Calculated properties

Calculations on BaAu2Ga2 (space group I4/mmm) with PBEsol yield a bulk modulus of 71 GPa.

With PET-MAD-S 1.6 (machine-learned potential), we obtain for NaBrCl2 (space group R-3m) (remark: doubtful: it relaxed to a cell whose proportions differ from the given one's by over 8%; without LO-TO splitting) a highest zone-center phonon of 276 cm-1.

With r²SCAN, we obtain for AuSr2As (space group Fm-3m, #225) a formation energy of -1.1 eV/atom.

With r²SCAN, we obtain for AuSn (space group P21/m) a density of states within about 0.2 eV of the Fermi level of 0.395 states/eV per atom and a mean Fermi velocity of 10.72 10⁵ m/s.

Measurements on BaSbO3 (breathing-distorted cubic perovskite, Fm-3m) find a smallest direct gap of 2.54 eV (powder, 300 K, diffuse reflectance spectroscopy). Calculations on BaSbO3 (space group P-1, #2) with vdW-DF2 yield a calculated band gap of 0.7 eV.

As measured, unstrained GeBi2Te4 (R-3m) has a highest zone-centre phonon of 152 cm⁻¹ (single crystal, 300 K, Raman scattering). Calculations on GeBi2Te4 (space group R-3m, #166) (keeping the SnBi2Te4 lattice) with r2SCAN+rVV10 (remark: without LO-TO splitting) yield a highest zone-center phonon of 146 cm-1.

With r²SCAN, we obtain for ordered Sn0.5Ge0.5O2 (space group Cmmm, #65) a lowest optical phonon at the zone centre (negative if imaginary) of 132.5 cm⁻¹.

As measured, WSi2 (I4/mmm) has a highest zone-centre phonon of 450 cm⁻¹ (film, Raman scattering). Calculations on hexagonal WSi2 (space group P6422) with HSE06 (remark: without LO-TO splitting) yield a highest zone-center phonon of 432 cm-1.

Calculations on Cu2Si (space group P-62m, #189) with PBEsol yield a density of states within about 0.2 eV of the Fermi level of 0.237 states/eV per atom, a shear modulus (Hill average) of 45.08 GPa, a Young's modulus (Hill average) of 123.4 GPa, an elastic constant C11 of 257.1 GPa, an elastic constant C12 of 134.5 GPa and an elastic constant C13 of 97.14 GPa.

Calculations on chlorine azide (N3Cl) (space group Cmc2_1, #36) (at 2 gigapascals) with HSE06+D3 yield a lowest optical phonon at the zone centre (negative if imaginary) of 75.15 cm⁻¹.

With SevenNet-l3i5+D3(BJ) (machine-learned potential), we obtain for SrSiSO6 (space group P312, #149) a lowest optical phonon at the zone centre (negative if imaginary) of 127.3 cm⁻¹.

With HSE06, we obtain for In2CoY (space group Cmcm, #63) a volume of 20 Å³/atom.

Calculations on ordered Sn0.125Ge0.875AsSe (space group P2, #3) with rVV10 yield a volume of 27 Å³/atom.

Calculations on Ga3AlN3As (space group Pm) with r²SCAN yield a lowest optical phonon at the zone centre (negative if imaginary) of 68.05 cm⁻¹.

With r2SCAN+SOC, we obtain for Zn5Hf (space group Cmmm, #65) a density of states within about 0.2 eV of the Fermi level of 0.324 states/eV per atom.

With rev-vdW-DF2, we obtain for Sn2PtTe6 (space group P-3m1) a bulk modulus of 44 GPa.